Simulation summary

rVV10 gives trigonal Hf$_3$MoS$_8$ (P$\bar{3}$m1, No. 164) a density of 5.684 g/cm³, a mean distance to the nearest neighbour of 2.539 Å, a lattice constant a of 3.586 Å, a lattice constant c of 23.29 Å and a mean distance from the Mo site to its 6 nearest neighbours of 2.504 Å. DFT-PBE predicts that rutile germanium dioxide (P4$_2$/mnm, No. 136) (+0.75% uniaxial strain along [110]) (remark: without LO-TO splitting) has a highest zone-center phonon frequency of 779 cm⁻¹. In experiments on unstrained GeO2 (rutile, P42/mnm), the highest zone-centre phonon is 870 cm⁻¹ (B2g Raman). MACE-MPA-0 (machine-learned potential) predicts that hexagonal LiCd$_7$ (P$\bar{6}$m2, No. 187) has a formation energy of -0.05 eV per atom. SevenNet-l3i5+D3(BJ) (machine-learned potential) gives cubic TiGeO$_4$ (F$\bar{4}$3m, No. 216) a volume of 23.0 Å³ per atom. DFT (LDA) predicts that hexagonal TaNbN$_2$ (P$\bar{6}$m2, No. 187) (remark: doubtful: it includes the strain energy of another functional's geometry) has an energy relative to the Pmm2 order of 1.759 meV/atom. HSE06@PBE gives hexagonal WMo$_3$Te$_8$ (P$\bar{6}$m2, No. 187) a calculated band gap of 1.12 eV. DFT-PBE predicts that hexagonal In$_2$AlN$_3$ (P6$_3$mc, No. 186) has a formation energy of -0.27 eV per atom. PET-OMat-S (machine-learned potential) gives a sheet of molybdenum disulfide (+1.2% biaxial strain in its plane) (remark: without LO-TO splitting) a highest zone-center phonon frequency of 454 cm⁻¹. DFT-PBE predicts that NiAs-type manganese selenide (+1% uniaxial strain along [1-100]) has a lowest optical phonon at the zone centre (negative if imaginary) of 73.74 cm⁻¹. PBE0 predicts that trigonal SrMg$_2$N$_2$ (P$\bar{3}$m1, No. 164) (-1.2% biaxial strain in the (0001) plane) has a calculated band gap of 3.51 eV. DFT-PBE predicts that AlB2-type yttrium diboride (+2.4% biaxial strain in the (0001) plane) has a lowest optical phonon at the zone centre (negative if imaginary) of 337.7 cm⁻¹. DFT-PBEsol predicts that Li2SrSnS4 (I-42m) (at 1 GPa) has a volume of 21.1 Å³ per atom. In the lab, Li2SrSnS4 (I-42m) at ambient pressure shows a volume of 21.94 Å³/atom (296 K, diffraction). DFT-PBEsol gives rhombohedral Zn$_5$S$_3$Se$_2$ (R3m, No. 160) (+4.5% shear strain between [0001] and [1-100]) a calculated band gap of 1.47 eV. PET-OMat-S+D3(BJ) (machine-learned potential) gives trigonal Ga$_4$Te$_2$SeS (P3m1, No. 156) a formation energy of -0.42 eV per atom. DFT-PBEsol gives rhombohedral Sn$_2$Si$_3$CGe$_4$ (R3m, No. 160) (at 6 GPa) a lattice constant a of 3.811 Å, a lattice constant c of 48.04 Å, a density of 5.147 g/cm³, a mean distance to the nearest neighbour of 2.320 Å, a shortest distance from Si to its first shell of neighbours of 2.236 Å and a longest distance from Si to its first shell of neighbours of 2.352 Å. AM05 gives cubic strontium zirconate a mean electron effective mass of 0.49 electron masses. BLYP gives a sheet of WAsBr (remark: doubtful) an electron affinity of 4.78 eV. DFT-PBEsol gives PbSnZnSe3 (P3m1) (remark: doubtful) a density of states within about 0.2 eV of the Fermi level of 0.047 states/eV per atom. PET-MAD-S 1.6+D3(BJ) (machine-learned potential) gives Sb2STe2 (P3m1) (-2.4% biaxial strain in the (0001) plane) a volume of 28.9 Å³ per atom. PET-OMAD-S (machine-learned potential) predicts that cubic magnesium bismuthide (Pn$\bar{3}$m, No. 224) has a shear modulus (Hill average) of 19.68 GPa, a Young's modulus (Hill average) of 50.19 GPa, an elastic constant C11 of 59.74 GPa, an elastic constant C12 of 25.98 GPa and an elastic constant C44 of 21.80 GPa. When Mg3Bi2 (P-3m1) is measured, the shear modulus is 13.4 GPa (resonant ultrasound spectroscopy) and the Young's modulus is 36 GPa (by resonant ultrasound spectroscopy). optB86b-vdW gives GeBi2Se2Te2 (I-4m2) a formation energy of -0.12 eV per atom. PBE+D3(BJ) predicts that VPtSSe3 (P3m1) (+3% shear strain between [1-100] and [0001]) has a density of states within about 0.2 eV of the Fermi level of 0.462 states/eV per atom, a spin polarisation near the Fermi level of 76.66 %, a largest spin moment on one atom of 1.265 μB, an energy relative to the unstrained cell of 1.492 meV/atom and a shear stress of 0.784 GPa. DFT-PBEsol gives tetragonal Ti$_2$CoCu (P4/mmm, No. 123) (-1% biaxial strain in the (100) plane) a net magnetic moment of 0.09 μB per atom. MS2 predicts that Ge3Si3N8 (P-6) (+1% biaxial strain in the (0001) plane) has a mean electron effective mass of 0.33 electron masses.